HSE06+D3 predicts that ZrS3 (space group Cmcm, No. 63) (+1% uniaxial strain along [001]) has a unit-cell parameter a of 5.110 Å, a b-axis length of 18.47 Å, a c-axis length of 3.657 Å, a D_calc of 3.606 g/cm3, a mean NN distance of 2.325 Å and a minimum distance from Zr to its nearest neighbors of 2.602 Å. Experiment gives unstrained ZrS3 (monoclinic, P21/m) a density of 3.66 g/cm³ (298 K). r²SCAN+rVV10 predicts that Sn2MoHfSe8 (space group C2/m, No. 12) has a unit-cell parameter a of 12.10 Å, a b-axis length of 7.428 Å, a c-axis length of 8.979 Å, a D_calc of 6.307 g/cm3, a mean NN distance of 2.630 Å and an angle between the a and c axes of the conventional cell of 131.7 °. r²SCAN gives BeZnSn2As4 (space group I-4) a unit-cell parameter a of 5.733 Å, a c-axis length of 11.56 Å, a D_calc of 5.345 g/cm3 and a mean NN distance of 2.392 Å. GGA-PBEsol gives Chevrel-phase Mo6NpSe8 (+1% biaxial strain in the (0001) plane) a unit-cell parameter a of 9.342 Å, a c-axis length of 11.78 Å, a D_calc of 8.080 g/cm3, a mean NN distance of 2.543 Å, a minimum distance from Se to its nearest neighbors of 2.503 Å and a d_max from Se to its first coordination shell of 3.027 Å. As measured, unstrained Mo6NpSe8 (rhombohedral, R-3) has a = 9.45, c = 11.91 Å (hexagonal axes). r²SCAN gives Al6AsP5 (space group Cm) (+2% uniaxial strain along [001]) a unit-cell parameter a of 6.754 Å, a b-axis length of 11.61 Å, a c-axis length of 6.876 Å, a D_calc of 2.573 g/cm3, a mean NN distance of 2.379 Å and a minimum distance from As to its nearest neighbors of 2.436 Å. r²SCAN gives Co2Ti4ScY (space group Pm, No. 6) (at 5 GPa) a unit-cell parameter a of 5.866 Å, a b-axis length of 3.080 Å, a c-axis length of 7.646 Å, a D_calc of 5.421 g/cm3, a mean NN distance of 2.457 Å and a minimum distance from Ti to its nearest neighbors of 2.379 Å. r²SCAN gives AlNi2Mg (space group P4/mmm, No. 123) a unit-cell parameter a of 2.864 Å, a c-axis length of 6.211 Å, a D_calc of 5.498 g/cm3 and a mean NN distance of 2.504 Å. r²SCAN gives Ta2Au (space group I4/mmm) a unit-cell parameter a of 2.822 Å, a c-axis length of 13.27 Å, a D_calc of 17.57 g/cm3 and a mean NN distance of 2.822 Å. r²SCAN gives Zr3MgC (space group Pm-3m, No. 221) a unit-cell parameter a of 4.597 Å, a D_calc of 5.300 g/cm3 and a mean NN distance of 2.489 Å. HSE predicts that W2Ba3O9 (space group R-3m, No. 166) (at 1.5 GPa) has a unit-cell parameter a of 5.711 Å, a c-axis length of 20.81 Å, a D_calc of 7.827 g/cm3, a mean NN distance of 2.083 Å, a minimum distance from Ba to its nearest neighbors of 2.773 Å and a d_max from Ba to its first coordination shell of 3.019 Å. rVV10 gives C9H14Cl6N2O4 (space group P21) a unit-cell parameter a of 6.289 Å, a b-axis length of 18.95 Å, a c-axis length of 6.829 Å, a D_calc of 1.753 g/cm3, a mean NN distance of 1.266 Å and an angle between the a and c axes of the conventional cell of 96.41 °. Measurements on it find a = 6.337, b = 19.79, c = 6.947 Å (293 K, X-ray diffraction, on the paper's own axes). GGA-PBEsol gives Co3Ru4Mo (space group Cmm2, No. 35) (at 1.5 GPa) a unit-cell parameter a of 5.257 Å, a b-axis length of 8.226 Å, a c-axis length of 4.566 Å, a D_calc of 11.39 g/cm3 and a mean NN distance of 2.528 Å. r²SCAN gives GaAgSO (space group C2, No. 5) a unit-cell parameter a of 7.799 Å, a b-axis length of 9.100 Å, a c-axis length of 5.120 Å, a D_calc of 5.466 g/cm3 and a mean NN distance of 2.125 Å. r²SCAN+rVV10 gives Bi4SeS2 (space group R-3m, No. 166) a unit-cell parameter a of 4.208 Å, a c-axis length of 39.91 Å, a D_calc of 7.969 g/cm3 and a mean NN distance of 2.883 Å. r²SCAN predicts that Ga3Al3As4Sb2 (space group P3m1) has a unit-cell parameter a of 4.132 Å, a c-axis length of 20.29 Å, a D_calc of 4.613 g/cm3 and a mean NN distance of 2.490 Å. GGA-PBEsol gives Pd2NdGe2 (space group I4/mmm, No. 139) a unit-cell parameter a of 4.234 Å, a c-axis length of 10.28 Å, a D_calc of 9.049 g/cm3 and a mean NN distance of 2.640 Å. r²SCAN predicts that PtNiCo2W2Ti2 (space group Cmmm, No. 65) (+1% biaxial strain in the (001) plane) has a unit-cell parameter a of 7.414 Å, a b-axis length of 7.627 Å, a c-axis length of 3.842 Å, a D_calc of 12.77 g/cm3, a mean NN distance of 2.599 Å and a minimum distance from Pt to its nearest neighbors of 2.659 Å. r²SCAN predicts that V3NbO10 (space group P1, No. 1) (at 1.5 GPa) has a unit-cell parameter a of 5.403 Å, a b-axis length of 5.402 Å, a c-axis length of 6.247 Å, a D_calc of 3.879 g/cm3, a mean NN distance of 1.723 Å and a minimum distance from V to its nearest neighbors of 1.598 Å. r²SCAN+rVV10 predicts that Sn3Si5C8 (space group P3m1, No. 156) (at 1 GPa) has a unit-cell parameter a of 2.990 Å, a c-axis length of 26.80 Å, a D_calc of 4.743 g/cm3, a mean NN distance of 1.883 Å, a minimum distance from Si to its nearest neighbors of 1.811 Å and a d_max from Si to its first coordination shell of 1.902 Å. r²SCAN predicts that Al6GaP4As3 (space group R3m, No. 160) has a unit-cell parameter a of 3.929 Å, a c-axis length of 67.39 Å, a D_calc of 3.209 g/cm3 and a mean NN distance of 2.389 Å. r²SCAN predicts that ZnRu4Ni2Hf (space group Amm2, No. 38) (-2.25% biaxial strain in the (001) plane) has a unit-cell parameter a of 4.205 Å, a b-axis length of 5.330 Å, a c-axis length of 9.575 Å, a D_calc of 11.85 g/cm3, a mean NN distance of 2.527 Å and a minimum distance from Hf to its nearest neighbors of 2.592 Å. r²SCAN gives Sn3Si7 (space group Cm, No. 8) a unit-cell parameter a of 13.54 Å, a b-axis length of 4.078 Å, a c-axis length of 9.997 Å, a D_calc of 3.815 g/cm3, a mean NN distance of 2.425 Å and an angle between the a and c axes of the conventional cell of 119.4 °. r²SCAN gives CrV2MoN4 (space group P-3m1) (+2% biaxial strain in the (0001) plane) a unit-cell parameter a of 2.810 Å, a c-axis length of 10.60 Å, a D_calc of 7.002 g/cm3, a mean NN distance of 2.081 Å, a minimum distance from V to its nearest neighbors of 2.068 Å and a d_max from V to its first coordination shell of 2.070 Å. r²SCAN gives SnGe4Se5 (space group Immm, No. 71) (+2% uniaxial strain along [001]) a unit-cell parameter a of 3.986 Å, a b-axis length of 5.708 Å, a c-axis length of 20.62 Å, a D_calc of 5.693 g/cm3, a mean NN distance of 2.787 Å and a minimum distance from Se to its nearest neighbors of 2.761 Å.